Simulation summary

[MACE-MPA-0 (machine-learned potential)] ordered ZnS0.875Se0.125 (space group P3m1, trigonal), -0.75% biaxial strain in the (0001) plane: atomic volume = 20.4 Å³/atom
[LDA] InGaS2 (space group P4/mmm): lowest zone-center optical phonon frequency (negative if imaginary) = 64.83 1/cm
[r²SCAN] MgCd3S2Se2 (space group Cm), -3% biaxial strain in the (001) plane, other dimensions held: electron effective mass m* = 0.17 m_0
[GGA-PBEsol] AlCuO2 (space group P6_3/mmc, hexagonal), on the lattice of ScCuO2: static dielectric constant ε0 = 16.3; vs lab value: unstrained AlCuO2 (R-3m): static permittivity = 9.3 (single crystal, in the basal plane, infrared reflectance and fringe fit)
[PBE+D3(BJ)] 1T-HfSe2 (space group P-3m1), -0.8% uniaxial strain along [11-20]: energy difference ΔE with respect to the unstrained lattice = 0.581 meV atom⁻¹, uniaxial stress σ (positive in tension) = -0.930 GPa
[r²SCAN] MoSSe, 2D sheet, +2% biaxial strain in its plane: energy difference ΔE with respect to the unstrained lattice = 11.07 meV atom⁻¹, avg. in-plane σ2D (tension > 0) = 2.950 N/m
[GGA-PBEsol] SnPtCo2O4 (space group C2/m), -0.8% biaxial strain in the (001) plane: maximum first-shell bond length around cobalt = 1.910 angstrom, lattice strain perpendicular to the (001) planes = 0.788 %
[GGA-PBEsol] HfN4NbTi2 (space group Pmm2, orthorhombic): atomic volume = 10.2 Å³/atom